Calculated properties

formula	space group	theory	longitudinal sound velocity [km s⁻¹]	vT [km s⁻¹]	Debye temperature θD [K]	experimental value
InSb	-	rev-vdW-DF2	3.42	1.87	187	longitudinal speed of sound 3.59 km/s (293 K), transverse speed of sound 1.91 km/s (293 K), Debye temperature 205 K
alpha-CsCl	-	r2SCAN+D4	2.93	1.69	170	longitudinal speed of sound 2.839 km/s (CsCl structure, polycrystal, derived from elastic constants and density, VRH average), transverse speed of sound 1.594 km/s (CsCl type, 286 K, Hill average from single-crystal constants, ultrasonic pulse), Debye temperature 175 K (from measurements near half the Debye temperature)
bcc Fe	Im-3m	PBE+D3	6.42	3.44	511	longitudinal speed of sound 5957 m/s (293 K, soft iron), transverse speed of sound 3.22 km/s (soft iron), Debye temperature 470 K (α, bulk)
Laves phase CsBi₂	-	optB86b-vdW	2.43	1.22	122	Debye temperature 123 K (single crystal, calorimetric, low-temperature specific heat)